DFT results

PdF4 (Fdd2, #43) | rev-vdW-DF2 | V/N 13 Å³ per atom; vs experiment: volume 12.57 Å³/atom (diffraction)
Zn-doped wurtzite AlN with 18.8% cation substitution and compensating N vacancies on 6.25% of N sites, σ = 0, single SQS configuration, Al39Zn9N45 | PBEsol | vL along c at constant D 9.20 km/s
amorphous ternary oxide containing indium and gallium in a mole ratio of 1 to 2, O atom (bonded to 3 Ga; 2.92 Å from the defect) (the lower in coupling of 2 such) at an O vacancy holding two H (charge +2; as one H on metal and a hydroxyl; the missing O was bonded to 1 In and 2 Ga; nearest metals Ga at 1.8 Å, In at 2.1 Å, Ga at 2.2 Å, In at 3.3 Å and Ga at 3.6 Å) | LAK on r²SCAN geometries (remark: such values missed their lab check; a learned potential made the glass; the structure isn't a minimum in HSE06) | electric quadrupole coupling constant C_Q of the O-17 nucleus 5.84 MHz
amorphous phase of In-Ga-Zn-O with 1:1:4 cation stoichiometry, O atom (bonded to 1 Ga and 2 Zn; to 1 In, 1 Ga and 2 Zn without the defect; 2.75 Å from the defect) at an O vacancy (charge 0; the missing O was bonded to 2 In and 2 Zn; nearest metals In at 1.8 Å, In at 2.2 Å, Zn at 2.4 Å, Zn at 3.0 Å and Zn at 3.4 Å) | HSE06 on r²SCAN geometries (remark: such values missed their lab check; a learned potential made the glass; it may ionize in a larger cell; the sign means little, as η is near 1) | electric quadrupole coupling constant C_Q of the O-17 nucleus 3.68 MHz
asymmetric 74° grain boundary (-2 -8 5)/(6 -2 9) in L10 TiAl | LAK + Landauer transport (remark: the same calculation in r2SCAN missed its lab check on pure metals' clean boundaries; a lower structure may exist; a form of nearly equal energy has another resistance; without spin, though a magnetic state lies lower) | resistance-area product 1.38 fΩ m² | mean probability of electron backscattering into the (-2 -8 5) grain for incidence from that grain 54.0 % | mean probability of electron backscattering into the (6 -2 9) grain for incidence from that grain 52.6 % | Landauer conductance per unit area 0.3869 ×10¹⁵ S/m²
α-cristobalite SiO2(101) with 4.9 Q3 silanols (single Si-OH) per nm², reaction O-SiH3* + NH3 → O-SiH2(NH2)* + H2 (co-reactant's ligand exchange; following O-H* + SiH3(NiPr2) → O-SiH3* + HNiPr2; the grafted Si is bonded to one O of the surface), surface supercell of 1.63 nm² | transition-state theory on ωB97M-V//r²SCAN+rVV10 with a CCSD(T) cluster correction (remark: r2SCAN+rVV10 missed its lab check on barriers; a higher saddle may lie on the way) | log10 of the rate coefficient in s⁻¹ for crossing the barrier out of the adsorbed state at 300 °C -2.4 | log10 of the rate coefficient in s⁻¹ for crossing the barrier out of the adsorbed state at 400 °C -0.6
polar Pca2₁ phase of HfO2 with 6.25 cat.% Sn, zero stress, single Hf30Sn2O64 SQS, single domain, axis 1 ∥ long axis, axis 3 ∥ P (fluorite reference) | LDA (remark: not checked against measurements) | piezoelectric coefficient d33 -2.7 pm/V | piezoelectric coefficient d31 -2.3 pm/V | piezoelectric coefficient d32 -1.6 pm/V | piezoelectric coefficient d15 -2.1 pm/V | piezoelectric coefficient d24 6.7 pm/V | effective d33,f of a film clamped by its substrate, along c -3.99 pm/V
zinc-blende AlAs (F-43m), interstitial Si | DD-RSH-CAM (remark: the guest may have taken a host atom's site) | r_min(Si–As), charge state q = +4 2.37 Å
dissociation of Ta(NH)Cl* into Ta(NH)* and Cl* on N-terminated ε-TaN(10-11) | harmonic transition-state theory on optB88-vdW//rev-vdW-DF2 (remark: the same calculation in rev-vdW-DF2 missed its lab check on barriers) | 200 °C forward rate constant, log10(k/s⁻¹) 6.0 | 300 °C forward rate constant, log10(k/s⁻¹) 7.1 | 400 °C forward rate constant, log10(k/s⁻¹) 7.9 | log10 of the backward rate constant in site⁻¹ s⁻¹ at 300 °C and unit coverages 9.3
wurtzite GaN with Gd on 8.33% of the cation sites, stress-free, one quasi-random Ga44Gd4N48 cell | PBEsol (remark: not checked against measurements) | basal-plane static dielectric constant at fixed strain 10.80 | static dielectric constant along c at fixed strain 12.31
(110) face of bare molybdenum, ordered monolayer of the phosphonic acid C6H6F9O3P (R-PO(OH)2 → RPO3H* + ½ H2, R = 1H,1H,2H,2H-perfluorohexyl), coverage 3.58 molecules nm⁻², 1 per surface cell | BEEF-vdW on rev-vdW-DF2 geometries (remark: not checked against measurements) | reaction energy per molecule relative to the uncoated surface and gas-phase molecules (negative = favorable) -2.78 eV | work function of the unfunctionalized surface 4.79 eV
AlCl3 adsorbed on fluorinated monoclinic HfO2(001) with 7.6 bridging F per nm², molecularly adsorbed at 0.95 per nm² | RPBE-D3//r²SCAN+rVV10 (remark: not checked against measurements; one of several forms of this termination; the surface is metastable, as it has a lower form) | E(adsorbate/surface) − E(surface) − ½E(Al2Cl6) -1.15 eV
monoclinic Ga2O3, complex formed by Si at the Ga position and an O interstitial, charge +1, on the Ga site with 4 O at 1.84 to 1.87 Å and the O site with 3 Ga at 1.84 to 1.94 Å, atom: O with 1 O at 1.44 Å and 2 Ga at 1.93 Å, bonded to the defect's own O | r2SCAN | net Bader charge on O in the ground state -0.71 e | shift in the QTAIM atomic charge of O from its value in the defect-free crystal 0.59 e
fluorinated (111) surface of cubic bixbyite In2O3, 3.4 F atoms/nm², top In atom (originally bonded to 3 O and 3 F) carrying 3 C2H5 (the surface has 3 F fewer), cell area 1.78 nm² | r²SCAN+rVV10 (remark: a state may be metastable) | Bader charge of the In atom 1.29 e | combined Bader charge of the ligands -1.21 e | Δz of the In atom (positive outward) 2.88 Å | shortest surface bond of the In atom 2.26 Å | CN of In to the surface (remaining bonds, excluding ligands) 1
rhombohedral Sb2Te3, Sn at the Sb position, chemical potentials referenced to the elemental phases | HSE06 (remark: an unsure finite-size correction; not checked against measurements) | E_form (EF at midgap) -0.47 eV | stable charge state q at midgap EF -1 e | E_form at the VBM (q = -1) -0.25 eV
zincblende GaAs, Ga vacancy, charge 0, spin 3/2, about C3v symmetry, nucleus: As with 3 Ga at 2.45 to 2.46 Å, 3.85 Å from the atom with the most spin, mean of 3 alike | HSE06 (remark: the isotropic part lacks core polarization; in a test radical the isotropic part was over 25% off the all-electron value) | A_iso(⁷⁵As) 136 MHz | b(⁷⁵As) (anisotropic hf term, A∥ = a + 2b) 44.3 MHz
fluorinated silica glass (SiOF) at 7 at.% F (simulated as Si36F8O68), one NH3 molecule, diffusion bottleneck in a single cell, its center 2.26 Å from the closest atom of the guest-free glass, closest contact d(H–O) = 2.19 Å | r²SCAN+rVV10 (remark: the glass is a bond-switching model; a lower path may be missing) | length of the diffusive jump over the energy barrier 0.7 Å | maximum net displacement of a glass atom in the jump over the barrier 0.3 Å | barrier height of that single hop above the higher of its two minima, at coarser numerical settings 0.01 eV | single-jump Ea from the more stable side (coarser settings) 0.06 eV
Rh (Fm-3m, #225), under equibiaxial tensile strain in the (111) plane, relaxed along the normal | r2SCAN (remark: run without spin, though a magnetic state lies lower at the highest stress; past the first instability in r2SCAN) | in-plane normal stress in the [1-10] direction at the highest stress (tensile positive, compressive negative) 33.5 GPa | in-plane normal stress perpendicular to [1-10] at maximum stress (tension positive) 33.5 GPa | shortest Rh–Rh bond length at peak stress among bonds present in the unstrained crystal 2.68 Å | largest separation of initially neighboring rhodium atoms at the highest stress reached 3.06 Å
Al (Fm-3m, #225), substitutional-interstitial W-O pair (W on the Al site), pair at 5.23 Å in a cell of 108 lattice sites, no bridging host atoms, 4 Al in the first shell of O | PBEsol on rescaled r²SCAN geometries (remark: not checked against measurements; takes r2SCAN's k-mesh correction, which is too large for this functional; may not be converged with the k-mesh) | Eb (positive if bound) 0.069 eV
TiO2 with a rutile-type crystal structure, (110) film clamped to the lattice of RuO2, space group Cmm2 | r²SCAN+rVV10 (remark: not checked against measurements) | O contribution to the valence band maximum 1 | fractional contribution of titanium to the conduction band edge 0.95 | fractional contribution of oxygen to the conduction band edge 0.05
tetragonal (P42/nmc) ZrO2 with Ge on 3.12% of the cation sites and uncompensated vacancies on 3.12% of the O sites, stress-free, one quasi-random Zr31GeO62 cell | HSE06 (remark: the same calculation in r2SCAN+rVV10 missed its lab check) | average clamped static dielectric constant 46.7 | ε_min^S (static, smallest principal value) 20.3 | second-largest principal static permittivity at constant strain 57.2 | maximum principal value of the clamped static dielectric tensor (constant strain) 62.5
4H-SiC (P63mc), Pt on Si's site, on the hexagonal site of Si, net spin 1 μB at charge +1 and 2 μB at charge 0 | r2SCAN (remark: the spin is unsure; from an extrapolated curve; such barriers missed their lab check, and real ones can be far lower) | classical electron capture barrier at charge +1 from the configuration coordinate diagram 2.13 eV | classical hole capture barrier at charge 0 from the configuration coordinate diagram 0.39 eV
amorphous MoO3 surface bearing 4.1 OH groups per square nanometer, a model of the native oxide on Mo metal, reaction OH* + AcOH → OAc* + H2O (AcOH = acetic acid), supercell area of 1.46 nm² | ωB97M-V//r²SCAN+rVV10 (remark: r2SCAN+rVV10 missed its lab check on barriers; a lower path may exist; one patch of a glass that a learned potential made) | activation barrier from the adsorbed state 0.62 eV | apparent activation energy relative to the separated reactants -0.37 eV
gaseous IrO⁻, triplet, anion of: iridium monoxide | ωB97X-D3(BJ) | E_ZPE 0.061 eV | harmonic frequency 981 cm⁻¹